compound	symmetry	system	observed	method	remark	calculated band-gap energy [eV]
HoVO4	I41/a	-	HoVO4 (I41/amd): band gap = 3.79 eV (optical absorption)	HSE	4f levels left out	4.31
orthorhombic Tm₂InTe	Cmcm, no. 63	-	-	HSE	4f levels left out	0.00
orthorhombic Ce₃Mn₄Pb₄	Immm, no. 71	-	-	r²SCAN	-	0.00
orthorhombic Nb₂SbO₆F	Imma, no. 74	-	-	r2SCAN+rVV10	-	2.32
tetragonal Ca₂AlO₃Cl	P4/nmm, no. 129	-	-	HSE	-	5.67
cubic Ca₂₄Hf₃RuO₃₂	Pm3̄m, no. 221	-	-	PBE0	-	3.15
orthorhombic ordered CdTe₀.₇₅Se₀.₂₅	Pmm2, no. 25	-	-	HSE	-	1.35
K2Sn2O3	R-3m	-	-	HSE06+D3	-	1.54
cubic ordered Cd₀.₇₅Zn₀.₂₅S	P4̄3m, no. 215	-	-	DD-r2SCANH with spin-orbit coupling	-	2.82
tetragonal AgZn₂GaSe₄	I4̄2m, no. 121	-	-	HSE	-	1.89
Al8SbAs7	F-43m	-	-	r2SCAN+rVV10	-	1.32
trigonal La₃Ga₃Al₂SnO₁₄	P321, no. 150	-	-	r²SCAN	-	4.49
orthorhombic Hf₃GeN	Cmcm, no. 63	-	-	HSE	-	0.00
cubic SnS₂	Fd3̄m, no. 227	-	SnS2 (P-3m1): band gap = 2.28 eV (single crystal, p-type, halogen-free vapor transport, 5% excess sulfur)	DD-r2SCANH with spin-orbit coupling	-	2.41
tetragonal CsSrP	P4/nmm, no. 129	-	-	an optimally tuned hybrid with spin-orbit coupling	-	2.28
monoclinic Hg(C₅H₃N₆)₂·2H₂O	P2₁/c, no. 14	-	-	evGW0	-	5.88
rhombohedral Ni₂FeSbO₆	R3, no. 146	-	-	HSE	-	3.30
TiTe7Se8O32	P1	-	-	r2SCANh	-	3.95
rhombohedral Cu₂Cd₃P₁₀	R3m, no. 160	-	-	HSE	-	1.53
In2AlP3	I-4m2	-	-	HSE	-	2.10
cubic Li₂NiGa	F4̄3m, no. 216	-	-	r²SCAN	-	0.00
La7PdNb24O72	P1	-	-	HSE	-	2.80
PbS2	I4/mcm	start: HSE06	-	GW (G₀W₀@HSE06)	-	0.74
orthorhombic Tc₅Co	Cmmm, no. 65	-	-	r²SCAN	-	0.00